Calculated properties

crystal, space group, case, functional, volume [Å^3/atom], experiment
cubic Zr3HfCN3, Pm-3m, -, r2SCAN meta-GGA, 12, -
Ag16Al8B8SeS31, P1, -, B3LYP, 20, -
tetragonal AgPd6Nb, P4/mmm, -, r2SCAN meta-GGA, 15, -
ZnTe, F-43m, -, r2SCAN+rVV10, 28, volume 28.22 Å³/atom (diffraction)
Sc3SiTe2, C2/m, -, r2SCAN meta-GGA, 24, -
tetragonal AlGa3P4, I-42m, -, r2SCAN meta-GGA, 20, -
Na3InO3, P21/c, -, r2SCAN meta-GGA, 15, -
monoclinic Zr4N3, C2/m, -, r2SCAN meta-GGA, 14, -
cubic TiMnSr2O6, Fm-3m, -, r2SCAN+U, 11, -
monoclinic Ag3PTe4, P21, no spin, r2SCAN+rVV10, 29, -
Sc16MgAl47, I4/mmm, -, r2SCAN meta-GGA, 17, -
monoclinic Pd4Sr7, C2/m, -, r2SCAN meta-GGA, 32, -
SrCa3Mg4Si8O24, P2, -, r2SCAN meta-GGA, 11, -
Mg4CdTl3, P4/mmm, -, r2SCAN meta-GGA, 23, -
monoclinic InBi4Se7, C2/m, -, r2SCAN+rVV10, 28, -
Mn5Al, Cmmm, -, r2SCAN meta-GGA, 14, -